| Formula | Space group | System | Method | Result | experiment |
|---|---|---|---|---|---|
| CmAs | Fm3̄m, no. 225 | - | PBEsol | unit cell dimension a 5.819 angstrom; D_calc 10.85 g/cc; mean NN distance 2.910 angstrom; minimum interatomic distance 2.910 angstrom | - |
| PtAg₃ | Pm3̄m, no. 221 | Au dopant on a Pt site (Au_Pt), 1 in every 8 substituted | r²SCAN | unit cell dimension a 4.057 angstrom; average distance from the dopant site to its 12 nearest neighbors 2.887 angstrom; change in average atomic volume 0.435 % | - |
| Rb₂Cu₂TiS₄ | P4₂/mcm, no. 132 | Sb dopant on a Ti site (Sb_Ti), 1 in every 4 substituted | r²SCAN | unit cell dimension a 5.639 angstrom; lattice parameter c 13.29 angstrom; average distance from the dopant site to its 4 nearest neighbors 2.509 angstrom; change in average atomic volume 1.710 % | - |
| Zr3Au | P4/mmm | - | r²SCAN | unit cell dimension a 3.241 angstrom; lattice parameter c 8.210 angstrom | - |
| Mn₂GeS₄ | I4₁/amd, no. 141 | N dopant on a S site (N_S), 1 in every 16 substituted | PBEsol | unit cell dimension a 6.839 angstrom; lattice parameter c 9.688 angstrom; average distance from the dopant site to its 4 nearest neighbors 1.966 angstrom; change in average atomic volume -3.348 % | - |
| V4In2CN | P-3m1 | P substituting for C, 1 in 4 | r²SCAN | unit cell dimension a 3.098 angstrom; lattice parameter c 13.20 angstrom; average distance from the dopant site to its 6 nearest neighbors 2.237 angstrom; change in average atomic volume 4.460 % | - |
| tetragonal palladium oxide | - | - | r²SCAN | unit cell dimension a 3.056 angstrom; lattice parameter c 5.373 angstrom | a = 3.046, c = 5.339 Å |
| Ba2CuO3 | Immm | Y substituting for Ba, 1 in 10 | r²SCAN | unit cell dimension a 3.701 angstrom; lattice constant b 4.040 angstrom; lattice parameter c 13.38 angstrom; average distance from the dopant site to its 7 nearest neighbors 2.437 angstrom; change in average atomic volume -2.026 % | - |
| BaGaTaO₅ | C2/c, no. 15 | Pb dopant on a Ga site (Pb_Ga), 1 in every 4 substituted | r²SCAN | unit cell dimension a 7.131 angstrom; lattice constant b 9.602 angstrom; lattice parameter c 7.643 angstrom; average distance from the dopant site to its 4 nearest neighbors 2.177 angstrom; change in average atomic volume 3.598 % | - |
| wolframite InTaO4 | P2/c | Au substituting for In, 1 in 4 | HSE06 | unit cell dimension a 4.845 angstrom; lattice constant b 5.864 angstrom; lattice parameter c 5.142 angstrom; average distance from the dopant site to its 6 nearest neighbors 2.176 angstrom; change in average atomic volume 0.806 % | - |
| Al₃AsSb₂ | Pm, no. 6 | Si dopant on an Al site (Si_Al) (site 4 of 6), 1 in every 12 substituted | r²SCAN | unit cell dimension a 7.340 angstrom; lattice constant b 4.291 angstrom; lattice parameter c 10.34 angstrom; average distance from the dopant site to its 4 nearest neighbors 2.580 angstrom; change in average atomic volume -0.049 % | - |
| OsCl4 | Cmmm | - | r2SCAN+D3(BJ) | unit cell dimension a 7.961 angstrom; lattice constant b 8.300 angstrom; lattice parameter c 3.586 angstrom | a = 7.929, b = 8.326, c = 3.56 Å (experimental cell quoted from Inorg. Chem. 16, on the paper's own axes) |